DFT results

Formula  Space group  System  Method  Remark  Result  experiment
wolframite-type InNbO4  -  -  DFT (r2SCAN)  doubtful  CBM effective mass 1.16 m₀  -
rhombohedral ordered Si0.4Ge0.6  R3m, no. 160  -  DFT (r2SCAN)  -  calculated energy band gap 0.72 eV  Si0.4Ge0.6 (alloy, amorphous): optical gap 1.53 eV (film, hydrogenated (about 10 at.% H), E04 gap (absorption 10^4 cm-1), photothermal deflection spectroscopy)
tetragonal AuLi2S2  I4/mmm, no. 139  -  r2SCAN+D3(BJ)  -  density of states within about 0.2 eV of the Fermi energy 0.338 states/eV per atom  -
orthorhombic Au2HgSiSe4  Pmn21, no. 31  -  EV93  -  median of the optical transition energies 4.170 eV  -
cubic RbFeCl3  Pm-3m, no. 221  ε_[001] = -1.5%, uniaxial  PBEsol+SOC  -  calculated energy band gap 0.00 eV  -
triclinic C10H12O8  P-1, no. 2  under 6 GPa pressure  PET-OMat-S+D3(BJ) (machine-learned potential)  doubtful: it relaxed to a cell whose proportions differ from the given one's by over 8%  frequency of the lowest Γ-point optical mode (negative values denote imaginary frequencies) 56.69 cm-1  -
monoclinic CrInTe4  P2/m, no. 10  ε_[010] = -1.5%, uniaxial  DFT (PBEsol)  doubtful  E_strained − E_unstrained 0.765 meV per atom  -
PbTiGeO5  C2/c  at 16 GPa  DFT (r2SCAN)  -  volume per atom 11.7 A^3/atom  -
monoclinic ordered AgAl0.5Ga0.5Te2  Pc, no. 7  -  PET-OMat-S (machine-learned potential)  -  volume per atom 31.6 A^3/atom  -
cubic CrGa  Pm-3m, no. 221  +1.6% [111] uniaxial strain, lateral dimensions fixed  DFT (r2SCAN)  -  total magnetic moment per atom 0.00 μB/atom  -
orthorhombic NiSe2  Pbca, no. 61  -  r2SCAN+rVV10  -  E_f -0.28 eV atom⁻¹  NiSe2 (Pa-3): formation enthalpy -109 kJ/mol (give or take 0.044, at 298 K)
RhAgNiAl5  P3m1  at 2 GPa  DFT (r2SCAN)  -  volume per atom 14.9 A^3/atom  -
Cu3Au-type VPt3  -  (001) in-plane biaxial strain of +3%  CHGNet 0.3.0 (machine-learned potential)  -  E_strained − E_unstrained 8.553 meV per atom; average in-plane stress (σxx + σyy)/2 (tensile > 0) 3.003 GPa  -
tetragonal W3Ru4Ti  I4/mmm, no. 139  -  PET-OMat-S (machine-learned potential)  -  shear modulus (VRH average) 80.91 GPa; modulus of elasticity (Hill average) 220.3 GPa; second-order elastic constant C11 339.6 GPa; second-order elastic constant C12 208.8 GPa; second-order elastic constant C13 238.7 GPa; second-order elastic constant C33 335.9 GPa  -
hexagonal perovskite BaNiO3  -  -  DFT (r2SCAN)  -  CBM effective mass 1.48 m₀  -
trigonal Cd5ZnSe3Te3  P3m1, no. 156  -  DFT (PBEsol)  -  E_f -0.46 eV atom⁻¹  -